| formula | symmetry | case | theory | remark | E_form [eV atom⁻¹] | lab value |
|---|---|---|---|---|---|---|
| C8H6O2 | P21/c, #14 | - | r2SCAN+D4 | - | -0.16 | - |
| Sb2S2Se | R-3m | - | SCAN+rVV10 | - | -0.25 | - |
| Pu3Ga | P4mm | - | PET-OMat-S (machine-learned potential) | - | -0.20 | Pu3Ga (Pm-3m): formation enthalpy = -158.2 kJ/mol (solution calorimetry) |
| Sc5Ni | C2/m | - | r2SCAN | - | -0.13 | - |
| Cu3BiSe4 | I-42m, #121 | - | vdW-DF-cx | doubtful: it includes the strain energy of another functional's geometry | -0.05 | - |
| CaIr2Sn7 | I4/mmm, #139 | - | PBEsol | - | -0.34 | - |
| MgAl2Se2Te2 | C2, #5 | - | SCAN | - | -0.88 | - |
| NiGaSe2 | Amm2, #38 | - | PBEsol | - | -0.36 | - |
| gallium tantalate (GaTaO4) | Imm2, #44 | - | r2SCAN | - | -2.62 | - |
| VSe5 | Cmcm, #63 | spins ferromagnetic | vdW-DF-cx | doubtful: it includes the strain energy of another functional's geometry | -0.31 | - |
| ZnWN2 | P63mc | - | r2SCAN | - | -0.45 | - |
| ZrSHCl | R3m, #160 | - | rVV10 | - | -1.46 | - |
| Li2MoSe4 | Fd-3m, #227 | - | r2SCAN | - | -0.75 | - |
| ordered Ga0.75Al0.25Sb0.25As0.75 | P3m1, #156 | - | PET-OMat-S (machine-learned potential) | - | -0.29 | - |
| Pt5NiAl6 | Cmmm, #65 | - | PET-OMat-S (machine-learned potential) | - | -0.89 | - |
| SrPdSb | P63/mmc | - | HSE06 | - | -1.06 | - |